1. Ti12Ge6Si6B (Pm), no spin: DFT (r2SCAN) formation energy -0.63 eV per atom
2. Cu3SbTe4 (102) surface (I-42m): r2SCAN+rVV10 work function 5.08 eV
3. Fe7Ge (I4/mmm): DFT (r2SCAN) density 7.93 g/cm³, energy above competing phases 66 meV/atom, cohesive energy 4.55 eV/atom, states at Fermi level 0.50 per eV per atom
4. GaInMgTe4 (100) surface (I-4): r2SCAN+rVV10 (remark: about 0.5 eV less on a face of like energy) semilocal electron affinity 4.39 eV, semilocal ionisation energy 6.00 eV
5. CaGeN2 (I-42d): r2SCANh calculated band gap 4.09 eV
6. Al3AgGd2 (Pmm2): DFT (r2SCAN) density 6.40 g/cm³, energy above competing phases 32 meV/atom, cohesive energy 4.08 eV/atom, states at Fermi level 0.43 per eV per atom
7. antiperovskite Ba3SnO (Pm-3m): r2SCAN+rVV10 formation energy -1.67 eV per atom
8. Sr2SiS4 (P21/m): hybrid DFT (HSE06) calculated band gap 3.97 eV [experiment: optical gap 4.35 eV (roughly, the onset of absorption, at an unstated temperature, by diffuse reflectance, on a powder)]
9. GeSe15O32 (Cm): DD-r2SCANH with spin-orbit coupling calculated band gap 5.33 eV
10. ZnIn2SnO6 (R3): the study of doping limits (r2SCAN, against HSE06's band edges) n-type doping limit below the conduction-band bottom -0.81 eV, p-type doping limit above the valence-band top 2.43 eV
11. CrB-type ScSi (Cmcm): DFT (r2SCAN) volume 18.1 Å³ per atom
12. MnMgO3 (R-3): HSE06, on the structure from r2SCAN+U, of the electrons alone, at long wavelengths refractive index 2.229, birefringence 0.328